First-principles data

| Crystal | Symmetry | Method | Result | experiment |
|---|---|---|---|---|
| tetragonal GdBiCu2O2S2 | P4mm | r2SCAN meta-GGA | maximum local spin magnetic moment μ_spin within a sphere 6.85 Bohr magnetons | - |
| CdTcO4 | C2/c | r2SCAN meta-GGA | maximum local spin magnetic moment μ_spin within a sphere 0.39 Bohr magnetons | - |
| monoclinic CaLaMnNbO6 | Pc | r2SCAN+U | maximum local spin magnetic moment μ_spin within a sphere 3.98 Bohr magnetons; energy of the most stable non-altermagnetic spin configuration with respect to the most stable altermagnetic one -1.2 meV per magnetic atom | - |
| rhombohedral manganese zirconium sulfide (MnZr4S8) | R-3m | r2SCAN meta-GGA | maximum local spin magnetic moment μ_spin within a sphere 4.27 Bohr magnetons | - |
| trigonal Gd2H2Br3Cl | P3m1 | r2SCAN+rVV10 | maximum local spin magnetic moment μ_spin within a sphere 6.85 Bohr magnetons | - |
| tetragonal calcium manganese oxide (Ca4MnO5) | I4/m | r2SCAN+U | maximum local spin magnetic moment μ_spin within a sphere 4.33 Bohr magnetons | - |
| monoclinic Tc2O3Br4 | C2/m | r2SCAN+rVV10 | maximum local spin magnetic moment μ_spin within a sphere 0.64 Bohr magnetons | - |
| trigonal strontium manganese copper phosphide (Sr3Mn2Cu2P4) | P-3m1 | r2SCAN meta-GGA | maximum local spin magnetic moment μ_spin within a sphere 3.86 Bohr magnetons | - |
| monoclinic zinc manganese sulfide (Zn4MnS5) | Cm | r2SCAN meta-GGA | maximum local spin magnetic moment μ_spin within a sphere 4.14 Bohr magnetons | - |
| Ba2UN3 | Cmme | r2SCAN meta-GGA | maximum local spin magnetic moment μ_spin within a sphere 0.31 Bohr magnetons | - |
| triclinic AgPdO(PO4) | P-1 | r2SCAN meta-GGA | maximum local spin magnetic moment μ_spin within a sphere 0.72 Bohr magnetons | - |
| CaMnTi2N4 | Cmcm | r2SCAN meta-GGA | maximum local spin magnetic moment μ_spin within a sphere 2.37 Bohr magnetons | - |
| orthorhombic La-Y-Co compound LaYCo2 | Pmc21 | r2SCAN meta-GGA | maximum local spin magnetic moment μ_spin within a sphere 1.56 Bohr magnetons; mean spin-splitting energy over the uppermost 1 eV of the occupied bands 0.045 eV; avg. spin splitting (CBM to CBM + 1 eV) 0.035 eV; largest transport spin polarization 21 %; energy of the most stable non-altermagnetic spin configuration with respect to the most stable altermagnetic one 6.9 meV per magnetic atom | - |
| monoclinic cesium iron iodide (CsFeI3) | C2/c | r2SCAN+U+rVV10 | maximum local spin magnetic moment μ_spin within a sphere 3.63 Bohr magnetons; energy of the most stable non-altermagnetic spin configuration with respect to the most stable altermagnetic one -1.3 meV per magnetic atom | - |
| trigonal Ti-V compound Ti5V7 | P-3m1 | r2SCAN meta-GGA | maximum local spin magnetic moment μ_spin within a sphere 0.95 Bohr magnetons | - |
| orthorhombic barium calcium manganese selenide (BaCaMnSe3) | Cmcm | r2SCAN+rVV10 | maximum local spin magnetic moment μ_spin within a sphere 4.14 Bohr magnetons | - |
| Ni2V2O7 | P21/c | r2SCAN+U | maximum local spin magnetic moment μ_spin within a sphere 1.69 Bohr magnetons; energy of the most stable non-altermagnetic spin configuration with respect to the most stable altermagnetic one -0.8 meV per magnetic atom | - |
| triclinic Co(CH4N2S)2(SCN)2 | P-1 | r2SCAN+rVV10 | maximum local spin magnetic moment μ_spin within a sphere 2.41 Bohr magnetons | - |
| hexagonal Cr2CAs | P63/mmc | r2SCAN meta-GGA | maximum local spin magnetic moment μ_spin within a sphere 2.02 Bohr magnetons; energy of the most stable non-altermagnetic spin configuration with respect to the most stable altermagnetic one -142 meV per magnetic atom | - |
| monoclinic Gd4N2Se2S | C2/m | r2SCAN meta-GGA | maximum local spin magnetic moment μ_spin within a sphere 6.85 Bohr magnetons | - |
| tetragonal Mn-Ga-Sn compound MnGaSn | I4/mmm | r2SCAN meta-GGA | maximum local spin magnetic moment μ_spin within a sphere 3.63 Bohr magnetons; energy of the most stable non-altermagnetic spin configuration with respect to the most stable altermagnetic one -22 meV per magnetic atom | - |
| rhombohedral rubidium thallium neptunium selenide (Rb4TlNp3Se8) | R-3m | r2SCAN+rVV10 | maximum local spin magnetic moment μ_spin within a sphere 3.48 Bohr magnetons | - |
| tetragonal Pd-Mn-Al compound Pd2MnAl | P4/mmm | r2SCAN meta-GGA | maximum local spin magnetic moment μ_spin within a sphere 4.18 Bohr magnetons | Pd2MnAl (phase not stated): ordered moment 4.4 μB (for Mn, disordered, neutron diffraction) |
| rhombohedral Ta-Mn-Al compound Ta2MnAl3 | R-3m | r2SCAN meta-GGA | maximum local spin magnetic moment μ_spin within a sphere 2.91 Bohr magnetons | - |
| cubic Nb-Mn-Ru-Al compound NbMnRuAl | F-43m | r2SCAN meta-GGA | maximum local spin magnetic moment μ_spin within a sphere 3.43 Bohr magnetons | - |
| CaV2O4 | P21/m | r2SCAN+U | maximum local spin magnetic moment μ_spin within a sphere 1.48 Bohr magnetons; energy of the most stable non-altermagnetic spin configuration with respect to the most stable altermagnetic one -13 meV per magnetic atom | CaV2O4 (antiferromagnetic low-temperature phase, P21/c): ordered moment 1.06 μB (for V, neutron powder diffraction) |
| CuF3 | P6322 | r2SCAN meta-GGA | maximum local spin magnetic moment μ_spin within a sphere 1.12 Bohr magnetons; mean spin-splitting energy over the uppermost 1 eV of the occupied bands 0.029 eV; avg. spin splitting (CBM to CBM + 1 eV) 0.067 eV; energy of the most stable non-altermagnetic spin configuration with respect to the most stable altermagnetic one 39 meV per magnetic atom | - |
| hexagonal U-Pd-Al compound UPd2Al3 | P6/mmm | r2SCAN meta-GGA | maximum local spin magnetic moment μ_spin within a sphere 2.43 Bohr magnetons | ordered moment 0.85 μB (hexagonal, for U) |
| monoclinic thallium actinium neptunium selenide (Tl2AcNpSe4) | P2/m | r2SCAN+rVV10 | maximum local spin magnetic moment μ_spin within a sphere 3.73 Bohr magnetons | - |
| tetragonal calcium iron nickel arsenide (Ca2FeNi3As4) | P-4m2 | r2SCAN meta-GGA | maximum local spin magnetic moment μ_spin within a sphere 2.88 Bohr magnetons | - |
| orthorhombic Nb-Ni-Pd compound NbNiPd6 | Fmmm | r2SCAN meta-GGA | maximum local spin magnetic moment μ_spin within a sphere 0.36 Bohr magnetons | - |
| tetragonal BaMnSbF | P4/nmm | r2SCAN+rVV10 | maximum local spin magnetic moment μ_spin within a sphere 4.17 Bohr magnetons | ordered moment 3.66 μB (for Mn, at 4 K, by neutron diffraction, on a powder) |